DFT results

## CaZn2Sb2 in P-3m1, at 1 GPa
r2SCAN results
lattice constant a: 4.416 Å
lattice constant c: 7.402 Å
density: 5.504 g/cm³
mean distance to the nearest neighbour: 2.779 Å
shortest distance from Ca to its first shell of neighbours: 3.184 Å
longest distance from Ca to its first shell of neighbours: 3.184 Å
experiment: CaZn2Sb2 (trigonal CaAl2Si2 type, P-3m1) at ambient pressure: a = 4.434, c = 7.449 Å (173 K, single crystal x-ray diffraction)

## zinc-blende aluminium antimonide, at 4 GPa
PBEsol results
lattice constant a: 6.037 Å
density: 4.490 g/cm³
mean distance to the nearest neighbour: 2.614 Å
shortest distance from Sb to its first shell of neighbours: 2.614 Å
longest distance from Sb to its first shell of neighbours: 2.614 Å
change in volume: -6.236 %
experiment: AlSb (cubic, F-43m) at ambient pressure: density = 4.26 g/cm³ (298 K); AlSb (zincblende, F-43m) at ambient pressure: a = 6.142 Å (298 K)

## ordered AlP0.5As0.5 in R3m
PBEsol results
lattice constant a: 3.942 Å
lattice constant c: 38.64 Å
density: 3.063 g/cm³
mean distance to the nearest neighbour: 2.398 Å

## CuAuSn in I4/mmm
PBEsol results
lattice constant a: 4.079 Å
lattice constant c: 12.79 Å
density: 11.84 g/cm³
mean distance to the nearest neighbour: 2.667 Å

## fcc aluminium, at 10 GPa
PBEsol results
lattice constant a: 3.885 Å
density: 3.056 g/cm³
mean distance to the nearest neighbour: 2.747 Å
shortest distance from Al to its first shell of neighbours: 2.747 Å
longest distance from Al to its first shell of neighbours: 2.747 Å
change in volume: -9.267 %
experiment: Al (cubic, Fm-3m) at ambient pressure: density = 2.7 g/cm³ (293 K); Al (fcc, Fm-3m) at ambient pressure: a = 4.05 Å (298 K, X-ray diffraction)

## antiperovskite Ca3NBi
PBEsol results
lattice constant a: 4.849 Å
density: 4.999 g/cm³
mean distance to the nearest neighbour: 2.625 Å
mean distance from Ca to its 2 nearest neighbours: 2.425 Å
experiment: a = 4.888 Å (cubic Pm3m anti-perovskite, 305 K)

## zinc-blende cadmium(II) sulfide, at 2 GPa
PBEsol results
lattice constant a: 5.765 Å
density: 5.008 g/cm³
mean distance to the nearest neighbour: 2.496 Å
shortest distance from Cd to its first shell of neighbours: 2.496 Å
longest distance from Cd to its first shell of neighbours: 2.496 Å
change in volume: -2.956 %
experiment: CdS (cF8, F-43m) at ambient pressure: a = 5.83 Å; CdS (cubic, F-43m) at ambient pressure: density = 4.82 g/cm³

## Pd2CuIn in P3m1
PBEsol results
lattice constant a: 2.902 Å
lattice constant c: 8.495 Å
density: 10.49 g/cm³
mean distance to the nearest neighbour: 2.657 Å

## dyscrasite (Ag3Sb) in Pmm2
PBEsol results
lattice constant a: 3.152 Å
lattice constant b: 4.682 Å
lattice constant c: 5.103 Å
density: 9.820 g/cm³
mean distance to the nearest neighbour: 2.899 Å
experiment: a = 2.979, b = 4.813, c = 5.215 Å (diffraction, on the paper's own axes), density = 9.74 g/cm³ (dyscrasite)

## SiGe in P-3m1, +3.6% uniaxial strain along [0001]
r2SCAN results
lattice constant a: 3.891 Å
lattice constant c: 6.692 Å
density: 3.811 g/cm³
mean distance to the nearest neighbour: 2.410 Å
shortest distance from Ge to its first shell of neighbours: 2.432 Å
longest distance from Ge to its first shell of neighbours: 2.476 Å